Computed values

| crystal | space group | case | method | remark | result | measured |
|---|---|---|---|---|---|---|
| orthorhombic AuLa2 | Pnnm, orthorhombic | on the lattice of La2Ir | HSE06 | - | theoretical E_gap 0.00 eV | - |
| orthorhombic Ag4PdRh | Pmmm, orthorhombic | - | PBEsol | - | mean atomic volume 15.7 Å^3/atom | - |
| orthorhombic ordered InAs0.25Sb0.75 | Pmm2, orthorhombic | -2% biaxial strain in the (001) plane | r2SCAN | - | frequency of the lowest Γ-point optical mode (negative values denote imaginary frequencies) 37.55 cm-1 | - |
| La2Si2O7 | C2/m | - | PBEsol | - | E_f -3.23 eV per atom | - |
| hexagonal NiAg2Si | P63/mmc, hexagonal | - | HSE06 | - | density of states within about 0.2 eV of the Fermi energy 0.301 states/eV per atom | - |
| orthorhombic NiMgO2 | Pmmm, orthorhombic | -1.5% uniaxial strain along [001] | r2SCAN | - | mean atomic volume 9.0 Å^3/atom | - |
| tetragonal AlB3N4 | P-4m2, tetragonal | at 3 GPa | HSE06 | - | theoretical E_gap 4.75 eV | - |
| triclinic phosphorus trichloride (PCl3) | P-1, triclinic | - | HSE06+D3(BJ) | - | theoretical E_gap 4.57 eV | - |
| trigonal silver hexafluorotitanate (Ag2TiF6) | P-31m, trigonal | - | r2SCAN | - | hole conductivity effective mass (directional harmonic mean) 5.653 m_0 | - |
| cubic Ga6Ca4O13 | I-43m, cubic | - | TM | - | mean atomic volume 16.0 Å^3/atom | - |
| tetragonal Pd4Li4Ge | I4/mmm, tetragonal | - | r2SCAN | - | mean atomic volume 13.7 Å^3/atom | - |
| orthorhombic ordered Cd0.5Zn0.5S0.75Se0.25 | Cmm2, orthorhombic | - | DD-r2SCANH+SOC | - | theoretical E_gap 2.68 eV | - |
| K2Au2ICl3 | Cm | - | HSE06 | doubtful: it includes the strain energy of another functional's geometry | mixing energy relative to KAuCl2 and KAuI2 in the R-3m structure 13.79 meV atom⁻¹ | - |
| monoclinic tetrafluoroethylene (C2F4) | P21/c, monoclinic | at 3 GPa | DSH | - | theoretical E_gap 9.91 eV | - |
| trigonal Mo3TiS6Te2 | P3m1, trigonal | - | HSE06+D3(BJ) | - | C33 81.55 GPa; C44 20.46 GPa; isotropic Poisson ratio (VRH) 0.228 | - |
| tetragonal AuIrTi4 | P4/mmm, tetragonal | - | LDA | doubtful: the average over energy may be far from the value at the Fermi level itself, and can even change the other way | density of states within about 0.2 eV of the Fermi energy 0.497 states/eV per atom | - |
| TiTaGe | I4/mmm | - | PET-OMat-S (machine-learned potential) | - | Hill shear modulus 34.54 GPa; E_VRH 95.88 GPa; C11 169.2 GPa; C12 164.2 GPa; C13 81.43 GPa; C33 292.4 GPa | - |
| TlSe-type In0.5Ga0.5Te | I4/mcm, tetragonal | - | LDA | doubtful | frequency of the lowest Γ-point optical mode (negative values denote imaginary frequencies) -45.30 cm-1 | - |
| cubic Cu2Lu | Fd-3m, cubic | - | SevenNet-l3i5 (machine-learned potential) | - | frequency of the lowest Γ-point optical mode (negative values denote imaginary frequencies) 88.96 cm-1 | - |
| Y3PdAg2 | P4/mmm | on the lattice of Y3PdZn2 | mBEEF | - | density of states within about 0.2 eV of the Fermi energy 0.669 states/eV per atom | - |
| hexagonal manganese disilicide (MnSi2) | P6422, hexagonal | on the lattice of VSi2 | LDA | - | net magnetization 0.34 μ_B/atom | - |
| Zr2TaSiC4 | P3m1 | - | MACE-MPA-0 (machine-learned potential) | - | bulk elastic modulus 158 GPa | - |
| L10 CoPt | P4/mmm | - | HSEsol | doubtful: the cell isn't fully relaxed | mean atomic volume 13.8 Å^3/atom | volume 13.34 Å³/atom (diffraction) |
| rhombohedral ordered Zn0.8Hg0.2Te | R3m, rhombohedral | - | r2SCAN | - | hole conductivity effective mass (directional harmonic mean) 0.237 m_0 | - |
| triclinic LuRb3Br4Cl2 | P-1, triclinic | - | HISS | - | me* 0.40 m_0 | - |
| K3InCl6 | R-3 | - | PET-OMAD-S (machine-learned potential) | - | Hill shear modulus 5.68 GPa; E_VRH 15.25 GPa; C11 27.76 GPa; C12 15.62 GPa; C13 10.35 GPa; C33 20.86 GPa | - |
| rhombohedral SnCa3Sr3S8 | R-3m, rhombohedral | - | LDA | doubtful: it includes the strain energy of another functional's geometry | E_f -1.93 eV per atom | - |
| orthorhombic AlZn2PdY | Imm2, orthorhombic | - | r2SCAN | - | E_f -0.59 eV per atom | - |
| tetragonal ordered Hg0.5Zn0.5Se | I-42d, tetragonal | on the lattice of CdZnSe2 | M06 | - | theoretical E_gap 1.65 eV | - |
| orthorhombic AlAgTa | Imma, orthorhombic | - | LDA | doubtful: it includes the strain energy of another functional's geometry | E_f -0.03 eV per atom | - |
| monoclinic Sr2AgLi2NaS4 | Cm, monoclinic | - | PET-OMat-S (machine-learned potential) | - | Hill shear modulus 22.88 GPa; E_VRH 58.27 GPa; maximum zone-centre phonon frequency ω_max of the modelled cell 320.1 cm-1; mixing energy relative to NaLi3Sr2S4 and NaAg3Sr2S4 in the Cm structure 0.331 meV atom⁻¹; isotropic Poisson ratio (VRH) 0.273; polycrystalline longitudinal sound velocity 4.700 km s⁻¹ | - |
| trigonal ordered MgPbS0.5Se1.5 | P3m1, trigonal | on the lattice of Mg2Cd2SSe3 | HSE06 | without LO-TO splitting | highest-frequency Γ mode without LO–TO splitting 358 cm-1 | - |